First-principles data

Within DFT-r2SCAN, a random solid solution of Ta0.25Mn0.75B2 in P6/mmm, no. 191 is found to have an atomic volume of 8.4 A^3/atom.
Within r2SCAN+U, a random solid solution of Sr2V0.75Cr0.25O4 in I4/mmm, no. 139 is found to have an atomic volume of 13.2 A^3/atom.
A random solid solution of Cu2CdGeTe0.4Se3.6 in I-42m, no. 121 was studied in r2SCAN+rVV10, where its atomic volume equals 23.3 A^3/atom.
A random solid solution of Ti0.75Sn0.25S2 in Fd-3m, no. 227 was studied in DFT-r2SCAN, where its atomic volume equals 20.9 A^3/atom.
Within DFT-r2SCAN, La5Ir2O12 in C2/m, no. 12 is found to have an atomic volume of 15.4 A^3/atom.
Experiment gives C3H5AgOS2 (P21/c) a volume of 12.36 Å³/atom (100 K, diffraction). C3H5AgOS2 in P21/c was studied in r2SCAN+rVV10, where its atomic volume equals 11.7 A^3/atom.
Within DFT-r2SCAN, double perovskite Ba2InNbO6 is found to have an atomic volume of 14.3 A^3/atom.
When MnNb4S8 (P63/mmc) is measured, the volume is 18.39 Å³/atom (diffraction). Within DFT-r2SCAN, MnNb4S8 in P63/mmc is found to have an atomic volume of 18.8 A^3/atom.
A random solid solution of Ni0.75Ag2.25Pt in Pm-3m, no. 221 was studied in DFT-r2SCAN, where its atomic volume equals 15.6 A^3/atom.
A random solid solution of Zr2Se0.5S0.5 in Pnnm, no. 58 was studied in DFT-r2SCAN, where its atomic volume equals 19.5 A^3/atom.
In the lab, ZnS (F-43m) shows a volume of 19.84 Å³/atom (diffraction). zinc-blende ZnS in F-43m, no. 216 was studied in DFT-r2SCAN, where its atomic volume equals 19.6 A^3/atom.
In the lab, CdS (P63mc) shows a volume of 25.12 Å³/atom (diffraction). wurtzite CdS in P6_3mc, no. 186 was studied in r2SCAN+rVV10, where its atomic volume equals 25.0 A^3/atom.
Within DFT-r2SCAN, Ga3AlP4 in P-43m, no. 215 is found to have an atomic volume of 20.4 A^3/atom.
Experiment gives Ta2S (Pbcm) a volume of 17.35 Å³/atom (diffraction). Ta2S in P4/nmm, no. 129 was studied in r2SCAN+rVV10, where its atomic volume equals 16.9 A^3/atom.
Ta2PdSe4S2 in C2/m, no. 12 was studied in r2SCAN+rVV10, where its atomic volume equals 21.2 A^3/atom.
A random solid solution of Ru0.5Ag0.5 in P6_3/mmc, no. 194 was studied in DFT-r2SCAN, where its atomic volume equals 15.4 A^3/atom.
Within DFT-r2SCAN, a random solid solution of Cu3As0.75Sb0.25Se4 in I-42m, no. 121 is found to have an atomic volume of 21.7 A^3/atom.
A random alloy of Cd0.114Mg0.886Te in F-43m was studied in r2SCAN+rVV10, where its atomic volume equals 33.5 A^3/atom.
BaSr3Ti4O12 in P4/mmm, no. 123 was studied in DFT-r2SCAN, where its atomic volume equals 12.1 A^3/atom.
MgZn3Se4 in P-43m, no. 215 was studied in DFT-r2SCAN, where its atomic volume equals 23.6 A^3/atom.
Within DFT-r2SCAN, beta-PtO2 is found to have an atomic volume of 10.7 A^3/atom.
Within DFT-r2SCAN, a random solid solution of (Fe0.25Rh0.75)2MnAl in Fm-3m, no. 225 is found to have an atomic volume of 13.4 A^3/atom.
Within DFT-r2SCAN, Bi3IrO7 in P-1 is found to have an atomic volume of 14.5 A^3/atom.
A random solid solution of V5S2Se2 in I4/m, no. 87 was studied in DFT-r2SCAN (remark: The cell didn't keep the structure that is given, since the atoms of one kind of site moved 0.16 Å together, so its values are those of a distorted form), where its atomic volume equals 17.3 A^3/atom.
In experiments on GaTe (C2/m), the volume is 29.94 Å³/atom (diffraction). rock-salt GaTe in Fm-3m, no. 225 was studied in DFT-r2SCAN, where its atomic volume equals 25.1 A^3/atom.
A random solid solution of Mn0.75Co0.25Sn2 in I4/mcm, no. 140 was studied in DFT-r2SCAN, where its atomic volume equals 20.4 A^3/atom.
Within r2SCAN+rVV10, PaNBr in R-3m is found to have an atomic volume of 21.9 A^3/atom.
Within DFT-r2SCAN, Zr4C3O in Cmmm, no. 65 is found to have an atomic volume of 12.8 A^3/atom.
Within DFT-r2SCAN, Mg2Ir3Sb in P-3m1, no. 164 is found to have an atomic volume of 15.4 A^3/atom.
Within DFT-r2SCAN, SmScHgTl in F-43m is found to have an atomic volume of 25.0 A^3/atom.
Within r2SCAN+U, a random alloy of CaV1.75Sc0.25O4 in P21/c is found to have an atomic volume of 10.7 A^3/atom.
Within DFT-r2SCAN, a random solid solution of Sc0.25Hf0.75CoGe in Pnma, no. 62 is found to have an atomic volume of 15.2 A^3/atom.